Dy2Te4O11 (C2/c): theory against experiment

Volume
- calculated, HSE: 14.66 Å³/atom
- calculated, r²SCAN: 14.49 Å³/atom
- lab: 14.40 Å³/atom (diffraction)